We ran MACE-MPA-0 (machine-learned potential) on Al$_{3}$PAs$_{2}$ [Imm2] and found that its minimum optical phonon frequency ω$_{min}$ at the Γ point (imaginary modes negative) is 103.4 1/cm.
When the (001) surface of HfOS [P213] (11.3 Å film) is calculated with HSE06@PBE, the ionization potential (IP) is 5.74 eV.
We ran HSE06 hybrid DFT on a sheet of molybdenum disulfide (MoS$_{2}$) and found that its ionization potential (IP) is 6.32 eV.
We ran DFT (PBEsol) on Al6As3SbP2 [Cm] and found that its unit-cell edge length a is 6.962 Å, its cell length b is 12.07 Å, its c lattice constant is 6.958 Å, its calculated density is 3.435 g/cm³, its mean nearest-neighbour (NN) spacing is 2.424 Å and its conventional unit-cell parameter β is 109.4 deg.
When a (0001)-oriented surface of corundum-type indium oxide [R$\bar{3}$c] (9.7-Å-thick slab) is calculated with HSE06@PBE, the E$_{vac}$ − E$_{CBM}$ is 4.92 eV. Experiment gives In2O3 (Ia-3) an electron affinity of 4.5 eV.
When NaCl-type calcium selenide is calculated with DFT (PBEsol), the mean clamped-ion dielectric constant is 5.841, the isotropically averaged refractive index n(λ → ∞) is 2.417 and the n$_{e}$ − n$_{o}$ is 0.000. As measured, it has an electronic permittivity of 5.04 (rock-salt) and a refractive index of 2.274 (B1, at 589 nm).
When a neutral Zn vacancy (4-fold site) in Ni$_{3}$Zn$_{2}$O$_{8}$ [P6$_{3}$mc] (vs. pure elements, 26 atoms/cell) is calculated with DFT (PBE), the ΔE$_{f}$ is 4.59 eV.
We ran DFT-LDA on a sheet of ordered W$_{0.5}$Mo$_{0.5}$S$_{2}$ [Cm] (thickness of 2 layers) (remark: doubtful) and found that its ionization potential (IP) is 5.45 eV.
We ran revPBE on the (001) surface of C49 TiSi2 [Cmcm] (5.3 Å film) and found that its electronic DOS in a window of about ±0.2 eV centered on the Fermi energy is 0.429 states/eV per atom.
We ran DFT (PBEsol) on a (001)-oriented surface of ordered Si$_{0.5}$Ge$_{0.5}$ [C2/c] (H-terminated 4.8 Å slab) and found that its γ (relative to bulk and molecular H$_{2}$) is 0.229 J/m2.
When a neutral O vacancy in cubic SrTiO3 [Pm-3m] (35-atom cell, from the pure elements) is calculated with DFT (PBEsol), the ΔE$_{f}$ is 5.17 eV.
When a neutral Ge vacancy in a sheet of ordered Sn$_{0.5}$Ge$_{0.5}$C (vs. pure elements, 32 atoms/cell) is calculated with MACE-MPA-0 (machine-learned potential), the ΔE$_{f}$ is 5.60 eV.
When ordered Sn$_{0.5}$Si$_{0.5}$O$_{2}$ [P$\bar{4}$2$_{1}$m] is calculated with HSE06@PBE, the calculated direct band gap is 4.184 eV.
We ran DFT (PBEsol) on Li2SrGeS4 [I-42m] and found that its cell volume per atom is 20.4 A^3/atom. In the lab, it shows a volume of 20.73 Å³/atom (293 K, diffraction).
When a neutral N vacancy in willemite-II silicon nitride (calculated in a cell of 28 atoms) is calculated with DFT-LDA, the total spin magnetic moment of the cell is 1 μB and the largest local spin magnetic moment μ$_{spin}$ is 0.254 μB.
We ran PET-OMAD-S (machine-learned potential) on BaCaRe$_{2}$H$_{18}$ [P$\bar{3}$m1] and found that its frequency of the highest optical mode at Γ in the computed cell is 2230 1/cm.
We ran HSE03 on a (11$\bar{2}$0)-oriented surface of In$_{3}$PAsSb [P3m1] (6.5-Å-thick slab) and found that its E$_{vac}$ − E$_{CBM}$ is 4.42 eV.
When a (100)-oriented surface of In$_{3}$P$_{2}$As [Imm2] (6.3-Å-thick slab) is calculated with DFT-LDA, the mean nearest-neighbour (NN) spacing is 2.527 Å, the geometric slab thickness excluding atomic radii is 4.766 Å and the shortest interatomic distance d$_{min}$ is 2.495 Å.
When a neutral In vacancy in InGaO$_{3}$ [R$\bar{3}$] (calculated in a cell of 40 atoms) is calculated with DFT (PBE), the calculated maximum gap around the Fermi energy is 1.490 eV and the calculated occupied-unoccupied gap is 0.000 eV. Experiment gives undoped InGaO3 (β-Ga2O3 type, C2/m) a band gap of 3.3 eV (approximate).
We ran AM05 on a neutral Ti vacancy in Hf3Ti2Ga3 [P63/mcm] (32-atom cell, from the pure elements) (remark: doubtful: it includes the strain energy of another functional's geometry) and found that its ΔE$_{f}$ is 3.03 eV.
When a Ni atom occupying a Ru lattice site (next to 1 Pt and 11 Ru) in Ru$_{5}$Pt [Pmmn] (dopant: Ni, 10%) is calculated with optB88-vdW, the electronic DOS in a window of about ±0.4 eV centered on the Fermi energy is 1.056 states/eV per atom.
We ran MACE-MPA-0+D3(BJ) (machine-learned potential) on a (11$\bar{2}$0)-oriented surface of Cd$_{2}$PCl [P3m1] (4.3-Å-thick slab) and found that its E$_{surf}$ is 0.29 J/m2.
When a sheet of CoNiBr4 [P2/m] (1 layer) is calculated with PET-OMat-S (machine-learned potential) (remark: doubtful: it includes the strain energy of another functional's geometry), the formation energy is -0.48 eV atom⁻¹.
We ran PW91 on a (001)-oriented surface of Pt$_{3}$Au [C2/c] (6.9-Å-thick slab) (remark: doubtful: it includes the strain energy of another functional's geometry) and found that its E$_{surf}$ is 1.13 J/m2.
We ran r²SCAN+D4 on ordered Zn$_{0.5}$Cd$_{0.5}$Se [P$\bar{4}$m2] and found that its Hill shear modulus is 14.18 GPa and its Young's modulus E in the Hill approximation is 35.92 GPa.
We ran DFT (PBE) on a neutral Te vacancy (next to 3 Ge and 3 Sb) in a sheet of GeSb$_{2}$SeTe$_{3}$ (calculated in a cell of 28 atoms) (remark: doubtful) and found that its ionization potential (IP) is 5.77 eV.
When a neutral Nb vacancy in Ta2NbN3 [Pmc21] (24-atom cell) is calculated with DFT (PBE), the average outward breathing displacement of the defect's nearest neighbours is 0.104 Å and the maximum atomic displacement in the host lattice is 0.163 Å.
We ran PET-OMAD-S+D3(BJ) (machine-learned potential) on SnGeSe4 [C2/m] (remark: without LO-TO splitting) and found that its maximum zone-center phonon frequency (no LO-TO splitting) is 251 1/cm.
When ordered KBr$_{0.5}$Cl$_{0.5}$ [P4/mmm] is calculated with HSE03, the calculated E$_{g}$ is 5.77 eV.
We ran PBE+D3(BJ) on a neutral Se interstitial in ZrTiS$_{2}$Se$_{2}$ [P3m1] (24-atom supercell at -3% (0001) epitaxial strain) and found that its maximum atomic displacement in the host lattice is 0.323 Å.
We ran DFT-LDA on a sheet of MoSSe [Pm] (thickness of 2 layers) (remark: doubtful) and found that its ionization potential (IP) is 5.46 eV.
When neutral antisite Al on the P sublattice (4-fold site) in AlB$_{4}$N$_{3}$P$_{2}$ [Cm] (vs. pure elements, 30 atoms/cell) is calculated with DFT (PBE) (remark: doubtful: it includes the strain energy of another functional's geometry), the ΔE$_{f}$ is 1.17 eV.